First-principles data

SrPtCd6 (P4/mmm) by r2SCAN meta-GGA -> average volume per atom 24.8 Å³/atom
nickel (R-3m) by MS-B86bl -> average volume per atom 10.6 Å³/atom; vs experimental value: Ni (Fm-3m): volume 10.94 Å³/atom (diffraction)
C28H20N2O4 (C2/c) by HSE06+D3(BJ) -> average volume per atom 9.4 Å³/atom; vs experimental value: volume 9.51 Å³/atom (123 K, diffraction)
Al2NiNd (Cmcm), [001] axis strained uniaxially by -2% by GGA-PBEsol -> average volume per atom 18.2 Å³/atom
C4H12F4O2S2Sn2 (P-1) by SevenNet-0+D3(BJ) (machine-learned potential) -> average volume per atom 12.1 Å³/atom; vs experimental value: volume 11.90 Å³/atom (100 K, diffraction)
Cu2Pt (P-3m1) by PET-OMat-S (machine-learned potential) -> average volume per atom 13.3 Å³/atom
HfIr2Sc (Fm-3m) by SCAN -> average volume per atom 16.6 Å³/atom
PbSiGe2 (Pmm2) by r2SCAN meta-GGA -> average volume per atom 26.2 Å³/atom
Mg2Ge2P3As (C2) by r2SCAN meta-GGA -> average volume per atom 22.7 Å³/atom
Y2Pt5P2 (P4/mmm) by r2SCAN+rVV10 -> average volume per atom 16.8 Å³/atom
ZnPbSTe (R3m), P = 0.5 GPa by r2SCAN meta-GGA -> average volume per atom 25.3 Å³/atom
ZnAl3Au2 (Pn-3m) by MACE-MPA-0 (machine-learned potential) -> average volume per atom 18.7 Å³/atom